Calculated properties

At the PBEsol level, HfTaAl2 (space group Cmmm, No. 65) (using the TiTaAl2 cell parameters) shows an intrinsic resistivity at 300 K of 16 μΩ-cm.

At the HSE06 level, PtIr2 (space group P-3m1) shows a calculated band-gap energy of 0.0 eV.

At the PBEsol level, NaLiTe (space group P4/nmm, No. 129) shows a Hill-averaged shear modulus GH of 14.95 GPa, an isotropic Young's modulus in the Voigt–Reuss–Hill (VRH) scheme of 37.40 GPa, a C11 of 52.51 GPa, a C12 of 6.85 GPa and a C13 of 16.12 GPa.

At the SG4 level, TaSiP (space group P4/nmm, No. 129) shows a lowest ω_opt(Γ) (< 0 if imaginary) of 96.74 cm-1.

According to r²SCAN+D3(BJ), Al2SnSi3O11 (space group P1) has a total (electronic + ionic) dielectric constant of 6.

At the rVV10 level, NbWSe2Te2 (space group P3m1) shows a mean atomic volume of 25 Å³ per atom.

According to LDA, YScV2O8 (space group I-4, No. 82) (remark: doubtful) has a hole eff. mass (directional harmonic avg.) of 1.815 mₑ.

At the TM level, ordered Hg0.4Zn0.6S (space group R3m, No. 160) (remark: doubtful: it includes the strain energy of another functional's geometry) shows a formation energy of -0.5 eV per atom.

At the rev-vdW-DF2 level, 3R-WS2 (space group R3m) (+1% uniaxial strain along [11-20]) (remark: doubtful: two programs disagree under rev-vdW-DF2) shows a c-axis lattice thermal conductivity at 300 K of 3.210 W m-1 K-1. Experiment gives unstrained WS2 (P63/mmc) a thermal conductivity of 2.9 W/(m K) (along c, 295 K, frequency-domain thermoreflectance).

According to r²SCAN, Cs2TlTaSe4 (space group I-42m, No. 121) has a mean atomic volume of 38 Å³ per atom.

According to AM05, ordered Sc3Au2Al0.5In0.5 (space group I4/mmm, No. 139) has a density of states within about 0.4 eV of the Fermi energy of 0.755 states/eV per atom.

According to LDA, InAu5Al (space group P4/mmm, No. 123) has a density of states within about 0.2 eV of the Fermi energy of 0.295 states/eV per atom.